DFT results

Compound; Symmetry; Case; Theory; Remark; Result; measured
Hf3Sc4O12; P-1; -; DFT (r2SCAN); -; "shear modulus of elasticity 74 GPa; modulus of elasticity in tension 192 GPa"; -
Sn5Mg2Te8; P-3m1; (01-16) surface plane; DFT (r2SCAN); -; vacuum work function 4.87 eV; -
AgBa6S5; C2/m; (10-1) surface plane; r2SCAN+rVV10; -; surface energy per unit area 0.46 J/m2; -
GaN; P4/nmm; (001) surface plane; band alignment in G0W0 (on r2SCAN's bands); "a learned potential puts a cut that couldn't be used 0.05 J/m² lower; the crystal distorts in a learned potential"; "E_vac − E_VBM at the G0W0 level 7.08 eV; EA (G0W0, most stable surface) 4.83 eV"; "GaN (P63mc): ionisation energy 7.5 eV (p-type; sum of electron affinity and band gap); GaN (wurtzite, P63mc): electron affinity 4.2 eV"
BiPd3; Pmma; (001) surface plane; DFT (r2SCAN); -; surface energy per unit area 0.95 J/m2; -
CdIn39Bi39O; Pm; -; r2SCAN+rVV10; -; "shear modulus of elasticity 12 GPa; modulus of elasticity in tension 33 GPa"; -
WSrO4; P2_1/c; -; hybrid DFT (HSE06); -; computed smallest valence-to-conduction band separation at the same k-point 6.40 eV; -
Au4Pd2ZrHf; P2/c; -; DFT (r2SCAN); -; "shear modulus of elasticity 50 GPa; modulus of elasticity in tension 137 GPa"; -
Ba4SiTe2; I-42d; -; DD-r2SCANH with spin-orbit coupling; -; computed band gap 1.19 eV; -
CoFe4As4H; I4/m; -; DFT (r2SCAN); -; formation energy from the elements -0.02 eV per atom; -
NaPO3; I41/a; -; DFT (r2SCAN); -; compression modulus 45 GPa; -
Cu2Ta2Hf2Ge2Si4SeS; P4mm; -; DFT (r2SCAN); -; atomic volume 15.8 Å³ per atom; -
HfSc2HgS6; I4_1/amd; -; DFT (r2SCAN); -; compression modulus 58 GPa; -
RhSiAsP; P2_1; (100) surface plane; DFT (r2SCAN); -; surface energy per unit area 1.13 J/m2; -
LaO(O2); Cmcm; -; DFT (r2SCAN); -; computed band gap 0.81 eV; -
Ni3Th3As4; I-43d; -; r2SCAN+rVV10; -; compression modulus 132 GPa; -
HfCa2O4; P4_122; (100) surface plane; DFT (r2SCAN); -; surface energy per unit area 1.25 J/m2; -
NbO2; P2_1/c; -; DFT (r2SCAN); -; atomic volume 10.8 Å³ per atom; NbO2 (I41/a): volume 11.71 Å³/atom (diffraction)
Co2W3SiC; Fd-3m; (100) surface plane; DFT (r2SCAN); -; vacuum work function 3.98 eV; -
Bi2CaO4; I4/mmm; -; r2SCAN+rVV10; -; "crystal density 7.48 g/cm³; energy above the convex hull of competing phases 50 meV atom⁻¹; atomisation energy per atom 4.54 eV per atom"; -
Hf3Lu6N10; C2/m; -; the RPA on formation and cohesion (on r2SCAN's orbitals); -; "RPA energy of formation ΔE_f -1.78 eV per atom; RPA cohesive energy 6.57 eV per atom"; -
Cu24Al7Sb; Pm-3m; -; DFT (r2SCAN); -; compression modulus 147 GPa; -
Mg24CrV5O30; C2/m; -; r2SCAN+U; -; "highest magnetic moment on any atom 3.11 μB; J_s 0.00 T; FM stabilisation energy against the most favourable competing order -39 meV per magnetic atom"; -
Cu2Ni4Te3O12; P-1; -; r2SCAN+U; -; "crystal density 5.88 g/cm³; energy above the convex hull of competing phases 48 meV atom⁻¹"; -